{"compound": "ordered Sr0.25Ca0.75Po", "space_group": "#221", "system": "+0.5% equibiaxial strain in (110)", "method": "PET-MAD-S 1.6 (machine-learned potential)", "E_strained − E_unstrained [meV atom⁻¹]": 0.381, "⟨σ∥⟩ (tension positive) [GPa]": 0.353}
{"compound": "Co8Pt3", "space_group": "C2/m", "method": "PBEsol", "magnetic moment [μB/atom]": 1.34}
{"compound": "GaP", "space_group": "#166", "system": "shear strain of +4.5% between the [11-20] and [1-100] directions", "method": "GW (G0W0 from PBE)", "calculated E_gap [eV]": 1.04, "measured": "GaP (F-43m): band gap 2.24 eV (p-type)"}
{"compound": "Na5CuO2Te", "space_group": "#123", "method": "PBEsol", "a [Å]": 4.699, "lattice constant c [Å]": 8.336, "density ρ [g/cm^3]": 3.050, "average nearest-neighbour interatomic distance [Å]": 2.264}
{"compound": "In3Ga4P4As3", "space_group": "#160", "system": "-3% equibiaxial strain in (0001)", "method": "PBEsol", "atomic volume [A^3/atom]": 22.4}
{"compound": "Ta3Ru", "space_group": "P4/mmm", "system": "+1.5% biaxial strain in the (001) plane", "method": "optPBE-vdW", "electronic density of states near the Fermi level (within about 0.2 eV) [states/eV per atom]": 0.479, "average Fermi velocity [10⁵ m/s]": 5.143, "E_strained − E_unstrained [meV atom⁻¹]": 8.650, "⟨σ∥⟩ (tension positive) [GPa]": 5.243}
{"compound": "MnPdN2", "space_group": "#122", "method": "r2SCAN", "atomic volume [A^3/atom]": 11.1}
{"compound": "Ba2CuF6", "space_group": "I4/mmm", "method": "PBEsol+DMFT", "largest persistent d-electron local moment in the paramagnet [μB]": 0.948, "maximum short-time (τ = 0) d-shell moment [μB]": 0.976}
{"compound": "alpha-Cs2CdI4", "space_group": "P21/m", "method": "PBEsol", "a [Å]": 7.867, "unit-cell parameter b [Å]": 8.292, "lattice constant c [Å]": 10.85, "density ρ [g/cm^3]": 4.421, "average nearest-neighbour interatomic distance [Å]": 3.066, "lattice parameter β (conventional cell) [deg]": 110.0, "measured": "a = 7.827, b = 8.397, c = 11.05 Å (diffraction, on the paper's own axes)"}
{"compound": "CuInSn", "space_group": "#216", "method": "PBEsol", "K0 [GPa]": 73}
{"compound": "CuCPS", "space_group": "R3m", "system": "R3m order with 55% unlike pairs", "method": "PET-OMat-S (machine-learned potential)", "remark": "doubtful: it relaxed to a cell whose proportions differ from the given one's by over 8%", "atomic volume [A^3/atom]": 21.8}
{"compound": "Mg2Hg3ZnS6", "space_group": "#156", "method": "r2SCAN", "formation energy per atom [eV atom⁻¹]": -0.83}
{"compound": "Ta7VC4", "space_group": "Pm", "method": "PET-MAD-S 1.6 (machine-learned potential)", "lowest zone-center optical phonon frequency (negative if imaginary) [cm⁻¹]": 85.37}
{"compound": "CuCoSnS4", "space_group": "#74", "method": "PBEsol", "lowest zone-center optical phonon frequency (negative if imaginary) [cm⁻¹]": 72.17}
{"compound": "antiperovskite Lu3AlC", "method": "PBEsol", "calculated E_gap [eV]": 0.00}
{"compound": "Ir2Te", "space_group": "#194", "method": "HSE06", "electronic density of states near the Fermi level (within about 0.2 eV) [states/eV per atom]": 0.566, "GH [GPa]": 66.70, "polycrystalline Young's modulus (Hill) [GPa]": 180.8, "elastic stiffness c11 [GPa]": 283.0, "elastic stiffness c12 [GPa]": 184.6, "elastic stiffness c13 [GPa]": 159.9}
{"compound": "Ti2GeN", "space_group": "#194", "method": "SevenNet-l3i5 (machine-learned potential)", "GH [GPa]": 72.49, "polycrystalline Young's modulus (Hill) [GPa]": 189.1, "elastic stiffness c11 [GPa]": 259.6, "elastic stiffness c12 [GPa]": 99.37, "elastic stiffness c13 [GPa]": 115.5, "elastic stiffness c33 [GPa]": 273.3}
{"compound": "Pt2NbGe2", "space_group": "#139", "method": "PBEsol", "remark": "without LO-TO splitting", "maximum zone-center phonon frequency (no LO-TO splitting) [cm⁻¹]": 340}
{"compound": "C10H14O4Pt", "space_group": "#2", "method": "HSE06+D3", "largest H–ligand distance in the first coordination shell [Å]": 1.094}
{"compound": "ordered Ba0.5Sr0.5ZrO3", "space_group": "#38", "system": "under biaxial strain of +2% in the (100) plane, other dimensions fixed", "method": "rigid-ion Morse (force field)", "remark": "doubtful", "E_strained − E_unstrained [meV atom⁻¹]": 15.58, "⟨σ∥⟩ (tension positive) [GPa]": 8.041}
{"compound": "ordered Mg0.25Zn0.75S0.5Se0.5", "space_group": "#35", "method": "MACE-MPA-0 (machine-learned potential)", "K0 [GPa]": 59}
{"compound": "K2SrSb2O7", "space_group": "#139", "method": "optB88-vdW", "GH [GPa]": 51.55, "polycrystalline Young's modulus (Hill) [GPa]": 129.3, "elastic stiffness c11 [GPa]": 208.1, "elastic stiffness c12 [GPa]": 39.75, "elastic stiffness c13 [GPa]": 40.87, "elastic stiffness c33 [GPa]": 142.3}
{"compound": "ScNbO4", "space_group": "#115", "method": "TPSS", "harmonic mean of the directional hole effective masses [m₀]": 1.205}
{"compound": "BaGaBO4", "space_group": "Pnma", "method": "HSE06", "calculated smallest valence-to-conduction band gap at the same k-point [eV]": 5.463}